Computed values

NbGaCl6 (space group R-3) | PBEsol | bulk modulus: 10 GPa
AlNb$_{2}$Ru$_{3}$ (space group P4/mmm) | optB88-vdW | calculated band gap: 0.00 eV
perovskite LaScO$_{3}$, -0.8% equibiaxial strain in (001) | SevenNet-0 (machine-learned potential) | volume: 13.5 Å³/atom; vs observed: unstrained LaScO3 (Pnma): volume = 13.31 Å³/atom (diffraction)
InAl$_{2}$NAs$_{2}$ (space group P3m1), -0.5% equibiaxial strain in (0001) | r2SCAN (remark: without LO-TO splitting) | top optical phonon: 695 cm-1
YHfZn4 (space group P4/mmm) | r2SCAN | density of states within about 0.2 eV of the Fermi level: 0.535 states/eV per atom | Drude plasma energy (mean over directions): 5.136 eV | Drude plasma energy (in the basal plane): 5.399 eV | Drude plasma energy (along c): 4.566 eV | resistivity times mean free path, ρλ (mean over directions): 11.31 10⁻¹⁶ Ω m² | resistivity times mean free path, ρλ (in the basal plane): 10.21 10⁻¹⁶ Ω m²
moncheite (PtTe$_{2}$) | PET-OMat-S (machine-learned potential) | lowest optical phonon at the zone centre (negative if imaginary): 109.4 cm⁻¹
TiW$_{4}$ (space group I4/m) | PBEsol | elastic constant C33: 471.5 GPa | elastic constant C44: 107.2 GPa | Poisson's ratio (Hill average): 0.312 | longitudinal speed of sound in a polycrystal: 5.070 km/s | transverse speed of sound in a polycrystal: 2.649 km/s | elastic Debye temperature: 353.4 K
Ni3O8 (space group R-3) | HSE06 (remark: not the ground state) | net moment: 0.36 μB/atom